Simulation summary

| Compound | Space group | System | measured | Functional | Remark | Result |
|---|---|---|---|---|---|---|
| Sc2RuCo | P4/mmm | - | - | DFT-r2SCAN | - | ab-plane ρ × λ 11.78 10⁻¹⁶ Ω m²; c-axis resistivity–mean free path product 10.91 10⁻¹⁶ Ω m² |
| FeP | Cmcm, No. 63 | - | - | r2SCAN+SOC | - | density of electronic states g(E) within roughly 0.2 eV on either side of the Fermi level 0.577 states/eV per atom; mean magnitude of the group velocity on the Fermi surface 3.565 10⁵ m/s |
| MgPt2In | P4/mmm | - | - | DFT-HSE06 | - | incompressibility 153 GPa |
| CaHOAt | C2/m, No. 12 | - | - | DFT-PBEsol | - | incompressibility 28 GPa |
| Ti2TaV3C4 | C2, No. 5 | - | - | DFT-HSE06 | - | atomic volume 11 Å³ per atom |
| TiTaAu | P4/nmm, No. 129 | - | - | rev-vdW-DF2 | - | atomic volume 17 Å³ per atom |
| In6N5As | P31m | - | - | DFT-HSE06 | - | atomic volume 17 Å³ per atom |
| ordered Rb0.5K0.5CdP | P-3m1, No. 164 | - | - | BEEF-vdW | - | lowest zone-center optical phonon frequency (negative if imaginary) 46.78 cm⁻¹ |
| antifluorite Na2S | - | - | - | HSEsol | - | calculated band gap E_g 3.4 eV |
| Mo3Ni2 | C2/m, No. 12 | at the lattice parameters of Fe3Ni2 | - | DFT-PBEsol | - | density of electronic states g(E) within roughly 0.2 eV on either side of the Fermi level 0.401 states/eV per atom |
| Ta3Cr2 | I4/mmm | - | - | DFT-r2SCAN | - | D_calc 14.01 g/cm³; average nearest-neighbor distance 2.656 Å; unit-cell edge length a 3.114 Å; c-axis lattice parameter 15.82 Å; average nearest-neighbor distance at the 8-coordinate Cr site 2.671 Å |
| LiHSe | Cc, No. 9 | -0.8% uniaxial strain parallel to [001] | - | DFT-PBEsol | - | lowest zone-center optical phonon frequency (negative if imaginary) 74.55 cm⁻¹ |
| Cs2ClBr | P4/mmm | - | - | DFT-PBEsol | without LO-TO splitting | highest optical phonon frequency at Γ 88 cm⁻¹ |
| Sn3S5Te | P31m, No. 157 | - | - | r2SCAN+D3(BJ) | - | lowest zone-center optical phonon frequency (negative if imaginary) 66.98 cm⁻¹ |
| anti-NiAs-type NbN | - | (11-20) biaxial strain, ε = +1% | - | DFT-HSE06 | - | lowest zone-center optical phonon frequency (negative if imaginary) 174.3 cm⁻¹ |
| ordered In0.5Al0.25Ga0.25S | Cm, No. 8 | - | - | DFT (LDA) | - | calculated band gap E_g 1.0 eV |
| α-PbO2-type MgH2 | - | initial space group Pca2_1 | MgH2 (rutile type, P42/mnm): formation enthalpy -74.5 kJ/mol (298 K) | DFT-HSE06 | doubtful: it includes the strain energy of another functional's geometry | ΔH_f -0.2 eV/atom |
| HfSn2S4Se2 | P-3m1, No. 164 | - | - | r2SCAN+D3(BJ) | - | ΔH_f -1.0 eV/atom |
| inverse Heusler Fe2CoGe | - | - | - | PBEsol+DMFT | - | highest long-lived on-site d-electron moment in the paramagnetic (PM) phase 2.491 μB; maximum instantaneous local moment of a d shell 2.708 μB |
| trigonal BaSi2 | P-3m1, No. 164 | (10-10) biaxial strain, ε = +0.75% | - | DFT-HSE06 | - | density of electronic states g(E) within roughly 0.2 eV on either side of the Fermi level 0.196 states/eV per atom; mean magnitude of the group velocity on the Fermi surface 6.072 10⁵ m/s; E_strained − E_unstrained 0.933 meV/atom; average in-plane normal stress (+ tensile, − compressive) 0.814 GPa |
| ordered Ga0.8Al0.2P | Imm2, No. 44 | - | - | DFT-r2SCAN | - | atomic volume 20 Å³ per atom |
| NOF | P212121, No. 19 | 4.5 GPa | - | r2SCAN+D3(BJ) | doubtful: the cells may differ in a second way, such as a distortion that only some of them made, so their differences needn't come from the stated change | lowest zone-center optical phonon frequency (negative if imaginary) 55.46 cm⁻¹ |
| ordered TiIn0.5Al0.5 | P4/mmm, No. 123 | - | - | DFT-PBEsol | - | elastic-constant Debye temperature T_D 434.9 K |
| α-N | Pa-3, No. 205 | - | highest zone-centre phonon 2328 cm⁻¹ (Raman) | SevenNet-0+D3(BJ) (machine-learned potential) | without LO-TO splitting | highest optical phonon frequency at Γ 2424 cm⁻¹ |
| Si2CGe | Pmm2, No. 25 | -2.25% uniaxial strain parallel to [010] | - | GFN1-xTB (tight binding) | - | atomic volume 17 Å³ per atom |
| Pt2CuIn | Pmmm, No. 47 | - | - | LDA (VWN) | doubtful: it includes the strain energy of another functional's geometry | total-energy difference E − E_I4/mmm 44.62 meV/atom |
| NbWS3Se | P3m1, No. 156 | - | - | r2SCAN+D3(BJ) | - | D_calc 6.480 g/cm³; average nearest-neighbor distance 2.457 Å; unit-cell edge length a 3.275 Å; c-axis lattice parameter 12.47 Å; average nearest-neighbor distance at the 6-coordinate Nb site 2.508 Å |
| Ba2HfO4 | Pbam | - | - | SevenNet-l3i5 (machine-learned potential) | - | Voigt–Reuss–Hill shear modulus 40.22 GPa; Young's modulus (Voigt–Reuss–Hill average) 106.1 GPa; Poisson's ratio (Voigt–Reuss–Hill average) 0.320; longitudinal wave velocity of the polycrystalline aggregate 4.620 km s⁻¹; polycrystalline transverse sound velocity 2.379 km s⁻¹; elastic-constant Debye temperature T_D 306.9 K |
| NiPtAl2 | I-4m2, No. 119 | - | - | MACE-MPA-0 (machine-learned potential) | - | lowest zone-center optical phonon frequency (negative if imaginary) 126.3 cm⁻¹ |
| beta-ZrMo2O8 | - | - | - | DFT-PBEsol | - | calculated band gap E_g 2.9 eV |
| Ti2Ru2NiCuAl2 | P-4m2, No. 115 | - | - | DFT-PBEsol | - | ΔH_f -0.6 eV/atom |
| Ru2GaP | P4/mmm, No. 123 | - | - | PET-MAD-S 1.6 (machine-learned potential) | - | ΔH_f -0.4 eV/atom |